Computed values

When rhombohedral TiTaCSi (R3m) (at 6 GPa) is calculated with GGA-PBE, the volume is 13.2 Å³/atom.

We ran r2SCAN meta-GGA on orthorhombic Te$_{2}$MoSe$_{9}$ (Cmmm) and found that its computed band gap is 0.00 eV.

When C11b HfPd$_{2}$ is calculated with GGA-PBE, the density of states within about 0.2 eV of the Fermi level is 0.609 states/eV per atom and the mean Fermi velocity is 4.173 10⁵ m/s.

We ran MACE-MPA-0 (machine-learned potential) on orthorhombic HfMoSi$_{4}$ (F222) and found that its bulk modulus is 186 GPa.

When As2O3 (amorphous) is measured, the Poisson's ratio is 0.32. When As2O3 (phase not stated) is measured, the Debye temperature is 140 K (measured at about half the Debye temperature). When arsenolite (As$_{2}$O$_{3}$) is calculated with rev-vdW-DF2, the Poisson's ratio (Hill average) is 0.193, the longitudinal speed of sound in a polycrystal is 2.684 km/s, the transverse speed of sound in a polycrystal is 1.655 km/s and the elastic Debye temperature is 214.3 K.

We ran PW91 on HfTaN2 (P-6m2) (at 4 GPa) and found that its density of states within about 0.2 eV of the Fermi level is 0.317 states/eV per atom and its mean Fermi velocity is 4.976 10⁵ m/s.

We ran r2SCAN meta-GGA on monoclinic Co$_{2}$CuAl$_{3}$ (C2/m) (-3.6% biaxial strain in the (001) plane) and found that its density of states within about 0.2 eV of the Fermi level is 0.568 states/eV per atom, its spin polarisation near the Fermi level is -36.80 % and its largest spin moment on one atom is 1.103 μB.

Experiment gives CuTe (Pmmn) a formation enthalpy of -23.6 kJ/mol, or -0.1223 eV/atom (powder, 298 K, emf). When vulcanite CuTe is calculated with MS2 (remark: doubtful: it includes the strain energy of another functional's geometry), the energy of formation is -0.08 eV/atom.

We ran rVV10 on monoclinic WMoTe$_{4}$ (P2$_{1}$/m) (+2.4% biaxial strain in the (001) plane) (remark: doubtful) and found that its energy relative to the unstrained cell is 11.68 meV/atom.

We ran r2SCAN+rVV10 on monoclinic Co$_{3}$NiSi$_{8}$ (C2/m) (-3.6% uniaxial strain along [001], other dimensions held) and found that its density of states within about 0.4 eV of the Fermi level is 0.238 states/eV per atom, its energy relative to the unstrained cell is 17.17 meV/atom and its uniaxial stress, positive in tension is -12.85 GPa.

When MgFeF4 (Cmmm) (-2.25% uniaxial strain along [001], other dimensions held) is calculated with PBE+U, the net moment is 0.67 μB/atom.

When MoSi2-type Hf2Cu (I4/mmm) (+2.4% uniaxial strain along [001]) is calculated with GGA-PBEsol, the lowest optical phonon at the zone centre (negative if imaginary) is 123.0 cm⁻¹.

We ran GGA-PBE on rhombohedral GaAlO$_{3}$ (R$\bar{3}$) (-2% uniaxial strain along [11-20]) and found that its mean transverse strain is 0.579 %.

When tetragonal Ba$_{2}$ScTaO$_{6}$ (P4/mmm) (+1.5% uniaxial strain along [100], other dimensions held) is calculated with GGA-PBEsol (remark: without LO-TO splitting), the top optical phonon is 749 cm-1.

When InSe (R3m) is measured, a = 4 Å (rhombohedral, X-ray diffraction) and the density is 5.53 g/cm³ (rhombohedral). We ran PBE+D3(BJ) on gamma-InSe (R3m) and found that its lattice constant a is 4.038 Å, its lattice constant c is 24.92 Å, its density is 5.488 g/cm³, its mean distance to the nearest neighbour is 2.662 Å and its shortest distance from In to another atom is 2.662 Å.

We ran r2SCAN+rVV10 on trigonal PbHgS$_{2}$ (P3m1) and found that its density is 6.536 g/cm³, its mean distance to the nearest neighbour is 2.622 Å, its lattice constant a is 4.187 Å, its lattice constant c is 7.895 Å and its mean distance from the Hg site to its 4 nearest neighbours is 2.564 Å.

We ran GGA-PBE on monoclinic PtNi$_{3}$ (C2/m) (spins ferromagnetic) and found that its volume is 12.3 Å³/atom.

When NiAl (Pm-3m) is measured, the density is 5.86 g/cm³. We ran GGA-PBEsol on orthorhombic NiAl (Cmcm) and found that its density is 5.813 g/cm³, its mean distance to the nearest neighbour is 2.371 Å, its lattice constant a is 2.639 Å, its lattice constant b is 9.205 Å, its lattice constant c is 4.030 Å and its mean distance from the Al site to its 2 nearest neighbours is 2.424 Å.

When trigonal TiCrN$_{2}$ (P3m1) is calculated with PET-OMat-S (machine-learned potential), the bulk modulus is 182 GPa.

When MgCdTe2 (P3m1) is calculated with GGA-PBE, the energy of formation is -0.67 eV/atom.

We ran DFT-LDA on TaMo3S5Te3 (Pm) (+1.6% uniaxial strain along [100]) and found that its density of states within about 0.4 eV of the Fermi level is 0.306 states/eV per atom.

In the lab, unstrained CdSe (P63mc) shows a density of 5.66 g/cm³. In the lab, unstrained CdSe (wurtzite, P63mc) shows a = 4.3, c = 7.01 Å (300 K). We ran GGA-PBEsol on wurtzite CdSe (-3% uniaxial strain along [0001]) and found that its lattice constant a is 4.338 Å, its lattice constant c is 6.802 Å, its density is 5.734 g/cm³, its mean distance to the nearest neighbour is 2.618 Å, its shortest distance from Se to its first shell of neighbours is 2.618 Å and its longest distance from Se to its first shell of neighbours is 2.624 Å.

When Sc2GaAl3N6 (Cm) is calculated with GGA-PBE, the lattice constant a is 9.513 Å, the lattice constant b is 4.329 Å, the lattice constant c is 6.014 Å, the density is 4.576 g/cm³, the mean distance to the nearest neighbour is 2.066 Å and the β of the conventional cell is 107.9 °.

We ran PBE+D3(BJ) on orthorhombic Ag$_{3}$CuIn$_{8}$ (C222) (remark: doubtful: it includes the strain energy of another functional's geometry) and found that its energy of formation is -0.02 eV/atom.